Formula; Symmetry; System; Theory; Result; observed
MgPd₃; Pmmn; at p = 6 GPa; r2SCAN meta-GGA; "lattice constant a 4.485 Å; lattice constant b 5.560 Å; lattice constant c 4.723 Å; density 9.689 g/cm³; mean distance to the nearest neighbour 2.728 Å; shortest distance from Pd to its first shell of neighbours 2.725 Å"; -
Mg₃Hg₄Se₂Te₅; R3m; ε_[0001] = +0.8%, uniaxial; HSE06 hybrid DFT; "lattice constant a 4.514 Å; lattice constant c 77.69 Å; density 6.072 g/cm³; mean distance to the nearest neighbour 2.741 Å; shortest distance from Te to its first shell of neighbours 2.779 Å; longest distance from Te to its first shell of neighbours 2.849 Å"; -
Ta₂Te₃; C2/m; ε_[010] = -1%, uniaxial; r²SCAN+D3(BJ); "lattice constant a 14.65 Å; lattice constant b 3.481 Å; lattice constant c 12.25 Å; density 9.455 g/cm³; mean distance to the nearest neighbour 2.800 Å; shortest distance from Te to its first shell of neighbours 2.780 Å"; Ta2Te3 (C2/m): b = 3.5, c = 12.237 Å (powder, Guinier X-ray diffraction, on the paper's own axes)
NbWS₂Se₂; Pm; (001) in-plane biaxial strain of +0.8%; r²SCAN+D3(BJ); "lattice constant a 5.779 Å; lattice constant b 3.332 Å; lattice constant c 12.60 Å; density 6.827 g/cm³; mean distance to the nearest neighbour 2.478 Å; shortest distance from S to its first shell of neighbours 2.426 Å"; -
ordered Hf₀.₅Zr₀.₅SSe; Cm; -; r²SCAN+rVV10; "lattice constant a 13.68 Å; lattice constant b 3.711 Å; lattice constant c 6.429 Å; density 5.669 g/cm³; mean distance to the nearest neighbour 2.587 Å"; -
ordered Na₀.₂₅Li₀.₇₅O; P1̄; P1̄ ordering, 56% unlike pairs; DFT (PBEsol); "lattice constant a 4.263 Å; lattice constant b 6.124 Å; lattice constant c 6.772 Å"; -
Co₅Al; P6̄2m; (0001) in-plane biaxial strain of +2%; DFT (PBEsol); "lattice constant a 4.380 Å; lattice constant c 3.974 Å; density 8.091 g/cm³; mean distance to the nearest neighbour 2.460 Å; shortest distance from Al to its first shell of neighbours 2.488 Å; longest distance from Al to its first shell of neighbours 2.529 Å"; -
WVO₄; I4₁md; -; r2SCAN meta-GGA; "lattice constant a 6.689 Å; lattice constant c 5.612 Å; density 7.903 g/cm³; mean distance to the nearest neighbour 1.930 Å"; -
ordered Ga₀.₅In₁.₅NSb; Pm; ε_[001] = +1.2%, uniaxial; r2SCAN meta-GGA; "lattice constant a 5.798 Å; lattice constant b 3.259 Å; lattice constant c 9.074 Å; density 6.645 g/cm³; mean distance to the nearest neighbour 2.269 Å; shortest distance from Ga to its first shell of neighbours 1.959 Å"; -
C₂HgN₂; I4̄2d; at p = 6 GPa; HSE06+D3; "lattice constant a 9.101 Å; lattice constant c 7.824 Å; density 5.179 g/cm³; mean distance to the nearest neighbour 1.328 Å; shortest distance from N to its first shell of neighbours 1.153 Å; longest distance from N to its first shell of neighbours 1.153 Å"; "C2HgN2 (F1_1 type, I-42d) at ambient pressure: a = 9.71, c = 8.94 Å; C2HgN2 (I-42d) at ambient pressure: density 3.996 g/cm³"
BaCuGa3; I4mm; +2.4% biaxial strain in the (001) plane; r2SCAN meta-GGA; "lattice constant a 4.525 Å; lattice constant c 10.66 Å; density 6.240 g/cm³; mean distance to the nearest neighbour 2.735 Å; shortest distance from Cu to its first shell of neighbours 2.557 Å; longest distance from Cu to its first shell of neighbours 2.594 Å"; -
C12H10CuN12; P-1; -0.75% biaxial strain in the (001) plane; r²SCAN+D3(BJ); "lattice constant a 6.208 Å; lattice constant b 7.045 Å; lattice constant c 9.242 Å; density 1.779 g/cm³; mean distance to the nearest neighbour 1.168 Å; shortest distance from H to its first shell of neighbours 1.009 Å"; -
Sr₂Pt₄Si₃; I4̄m2; -; r2SCAN meta-GGA; "lattice constant a 4.178 Å; lattice constant c 20.11 Å; density 9.838 g/cm³; mean distance to the nearest neighbour 2.604 Å; shortest distance from Si to its first shell of neighbours 2.405 Å; longest distance from Si to its first shell of neighbours 2.530 Å"; -
CoAu₅In₂Bi₂; P3m1; at p = 1 GPa; r2SCAN meta-GGA; "lattice constant a 4.477 Å; lattice constant c 12.45 Å; density 12.99 g/cm³; mean distance to the nearest neighbour 2.744 Å; shortest distance from Au to its first shell of neighbours 2.729 Å; longest distance from Au to its first shell of neighbours 3.505 Å"; -
V₄Cr; R3̄m; ε_[0001] = -3%, uniaxial; r2SCAN meta-GGA; "lattice constant a 4.215 Å; lattice constant c 12.45 Å; density 6.652 g/cm³; mean distance to the nearest neighbour 2.461 Å; shortest distance from V to its first shell of neighbours 2.418 Å; longest distance from V to its first shell of neighbours 2.926 Å"; -
Cu₂CdGeSe₂Te₂; Fmm2; -; r2SCAN meta-GGA; "lattice constant a 8.451 Å; lattice constant b 8.494 Å; lattice constant c 11.52 Å; density 5.824 g/cm³; mean distance to the nearest neighbour 2.501 Å"; -